First-principles data

## HgGaCl4 (P-1), +1.2% axial strain in the [100] direction
HSE06+D3 results
a: 6.624 Å
b: 6.727 Å
c-axis lattice parameter: 9.406 Å
D_calc: 3.855 g/cm3
mean distance to the closest neighbouring atom: 2.237 Å
shortest center-to-vertex distance in the Hg coordination polyhedron: 2.499 Å

## Pb2ZnWO6 (lead zinc tungstate) (I4/m), pressure: 12 GPa
DFT-HSE06 results
a: 5.481 Å
c-axis lattice parameter: 7.974 Å
D_calc: 10.53 g/cm3
mean distance to the closest neighbouring atom: 2.044 Å
shortest center-to-vertex distance in the W coordination polyhedron: 1.897 Å
d_max from W to its first coordination shell: 1.908 Å

## ordered Ba0.5Ca1.5Rh3Cu (R3m), -3.6% axial strain in the [0001] direction
DFT-r2SCAN results
a: 5.456 Å
c-axis lattice parameter: 24.61 Å
D_calc: 7.869 g/cm3
mean distance to the closest neighbouring atom: 2.705 Å
shortest center-to-vertex distance in the Rh coordination polyhedron: 2.550 Å
d_max from Rh to its first coordination shell: 3.163 Å

## Pt4Ni3Sn (I4/mmm), magnetic ordering: ferromagnetic
DFT-PBEsol results
a: 3.894 Å
c-axis lattice parameter: 14.63 Å
D_calc: 16.10 g/cm3
mean distance to the closest neighbouring atom: 2.627 Å

## HfTi3C3Si (R3m)
DFT-r2SCAN results
a: 3.141 Å
c-axis lattice parameter: 34.49 Å
D_calc: 6.528 g/cm3
mean distance to the closest neighbouring atom: 2.216 Å
shortest center-to-vertex distance in the Ti coordination polyhedron: 2.101 Å
d_max from Ti to its first coordination shell: 2.246 Å

## NbOBrI2 (C2/m)
HSE06+D3 results
a: 14.60 Å
b: 3.830 Å
c-axis lattice parameter: 12.47 Å
D_calc: 4.809 g/cm3
mean distance to the closest neighbouring atom: 2.363 Å
conventional unit cell angle β: 118.7 deg

## Mg4Sc6HfZr (I4/mmm), -1% biaxial strain in the (001) plane
DFT-r2SCAN results
a: 4.566 Å
c-axis lattice parameter: 26.95 Å
D_calc: 3.763 g/cm3
mean distance to the closest neighbouring atom: 3.178 Å
shortest center-to-vertex distance in the Mg coordination polyhedron: 3.188 Å
d_max from Mg to its first coordination shell: 3.253 Å

## Ag2CdSiS4 (Pmn21)
DFT-r2SCAN results
a: 7.647 Å
b: 7.034 Å
c-axis lattice parameter: 6.606 Å
D_calc: 4.528 g/cm3
mean distance to the closest neighbouring atom: 2.279 Å
measured: a = 7.957 Å (single crystal, 294 K, single-crystal X-ray diffraction, on the paper's own axes)

## La2Ni4Sb2CN (C2/m), -1.5% uniaxial strain along [010]
DFT-r2SCAN results
a: 12.05 Å
b: 3.901 Å
c-axis lattice parameter: 7.029 Å
D_calc: 7.859 g/cm3
mean distance to the closest neighbouring atom: 2.136 Å
shortest center-to-vertex distance in the N coordination polyhedron: 1.921 Å

## Mg3SnSi2O8 (C2/m)
DFT-HSE06 results
a: 11.78 Å
b: 5.826 Å
c-axis lattice parameter: 4.952 Å
D_calc: 3.687 g/cm3
mean distance to the closest neighbouring atom: 1.779 Å
conventional unit cell angle β: 95.16 deg

## MgIn2Se4 (magnesium indium selenide) (P-42m)
DFT-PBEsol results
a: 5.776 Å
c-axis lattice parameter: 5.840 Å
D_calc: 4.857 g/cm3
mean distance to the closest neighbouring atom: 2.587 Å

## Dy3Sc8Ni4 (Fm-3m)
DFT-PBE results
a: 13.58 Å